Calculated properties

According to r²SCAN+SOC, a sheet of GeSb2Se2Te2 (-1.5% uniaxial strain along a shortest lattice vector) has a theoretical smallest direct gap of 0.437 eV.

According to PBE0@PBE, ilmenite-type MgSnO<sub>3</sub> (-1.5% biaxial strain parallel to (0001)) has a theoretical smallest direct gap of 5.480 eV.

At the DFT (PBEsol) level, SnGeSi<sub>2</sub>O<sub>8</sub> [Immm] (uniaxially strained by +2% along [100]) shows a theoretical smallest direct gap of 2.304 eV.

At the DFT (PBE) level, Mg<sub>6</sub>S<sub>3</sub>Se<sub>2</sub>Te [P3m1] shows a theoretical smallest direct gap of 1.373 eV.

According to HSE06@PBE, PbSi5N8 [Pm] has a theoretical smallest direct gap of 2.922 eV.

According to HSE06@PBE, CsLiTa<sub>2</sub>O<sub>6</sub> [Fm-3m] has a theoretical smallest direct gap of 3.895 eV.

According to HSEsol, a sheet of SnBrI (on the lattice of PbBrI) has a theoretical smallest direct gap of 3.275 eV.

According to HSE06@PBE, SrAgSBr [P4/nmm] has a theoretical smallest direct gap of 2.470 eV.

According to HSE06 hybrid DFT, rock-salt LiBr [Fm-3m] has a theoretical smallest direct gap of 6.213 eV. Experimentally, it has a band gap of 7.6 eV (rock salt, mostly low-temperature values).

According to DFT (PBE), HfNiGe [F-43m] has a theoretical smallest direct gap of 1.245 eV.

According to HSE06@PBE, BaBrI [F-43m] (same cell size and shape as BaClI) has a theoretical smallest direct gap of 5.064 eV. In experiments on unstrained BaBrI (Pnma), the optical gap is 5.35 eV (exciton peak in VUV luminescence excitation spectrum).

According to HSE06@PBE, Ga<sub>2</sub>PAs [Pmn2<sub>1</sub>] (uniaxially strained by +1.6% along [010]) has a theoretical smallest direct gap of 1.865 eV. When GaP0.5As0.5 (alloy, F-43m) is measured, the smallest direct gap is 2.04 eV (polycrystal, 1e+17 carriers per cm³, 300 K, electroreflectance).